Calculations on PtNiGe2 (No. 26) (ε_[001] = -3%, uniaxial) with DFT (PBE) yield a mean density of states in a window of roughly ±0.2 eV centred on EF of 0.345 states/eV per atom, an energy relative to the unstrained structure of 5.733 meV per atom and a tension-positive uniaxial stress of -4.130 GPa.
In experiments on Bi2S3 (bismuthinite, Pnma), the formation enthalpy is -143.1 kJ/mol, or -0.2966 eV/atom. With DFT-LDA, we obtain for Bi2S3 (R-3m) (remark: doubtful: it includes the strain energy of another functional's geometry) a formation enthalpy of 0.0 eV atom⁻¹.
With r2SCAN meta-GGA, we obtain for RbK2VO3 (No. 198) a magnetic moment per atom of 0.0 μB per atom.
Calculations on CuAlAsCl (No. 160) with r2SCAN meta-GGA yield a hole conductivity effective mass (directional harmonic mean) of 0.405 m_e.
Calculations on ZrNbN2 (No. 164) with PET-OMAD-S (machine-learned potential) yield a volume per atom of 11 Å3/atom.
With DFT (PBEsol), we obtain for MnFePtPd5 (Pmmm) (remark: doubtful: it includes the strain energy of another functional's geometry) a formation enthalpy of -0.1 eV atom⁻¹.
With PET-OMat-S (machine-learned potential), we obtain for ordered Sc0.5In0.5N (No. 166) (biaxially strained by +2.4% in the (0001) plane) (remark: without LO-TO splitting) a highest Γ-point phonon frequency of 526 cm^-1.
In the lab, Ni (Fm-3m) shows a C12 of 147.3 GPa (cubic, single crystal, 298 K), a C44 of 125 GPa (cubic, single crystal, 298 K) and an ordered moment of 0.6 μB (for Ni, reduced to saturation at 0 K). With DFT (PBE), we obtain for Ni (Fm-3m) a C12 of 159.6 GPa, a C44 of 132.4 GPa and a largest local spin magnetic moment μ_spin of 0.688 μB.